Calculated properties

[DFT (r2SCAN)] CaPtGe (Pnma): V/N = 19.6 Å³ per atom [experiment: volume = 19.59 Å³/atom (diffraction)]
[hybrid DFT (HSE06)] Ag2BeSnTe4 (I-42m): calculated band gap = 0.28 eV
[DFT (r2SCAN)] Mn3Ga2O8 (C2/m): formation enthalpy = -1.99 eV per atom
[hybrid DFT (HSE06)] Fe2GeO4 (Fd-3m): formation enthalpy = -1.68 eV per atom
[the RPA on the spins' coupling (on r2SCAN+U's orbitals)] popovite (Cu5O2(AsO4)2): E_AFM − E_FM (RPA) = -10 meV per magnetic atom
[DFT (r2SCAN)] Ba3MgSb2O9 (P63/mmc): magnetic moment = 0.00 Bohr magnetons per atom
[DFT (r2SCAN)] NaNpO4 (Cmmm): magnetic moment = 0.00 Bohr magnetons per atom
[r2SCAN+rVV10] Cs2HgSiTe4 (I-42m): magnetic moment = 0.00 Bohr magnetons per atom
[DFT (r2SCAN)] (100)-oriented LiIr2Si surface (Fm-3m): surface energy per unit area = 2.40 J/m^2
[DFT (r2SCAN)] BaMgSi (P4/nmm): magnetic moment = 0.00 Bohr magnetons per atom
[DFT (r2SCAN)] wurtzite GaN (P63mc): magnetic moment = 0.00 Bohr magnetons per atom
[DFT (r2SCAN)] GdZnSn (P63/mmc): V/N = 23.6 Å³ per atom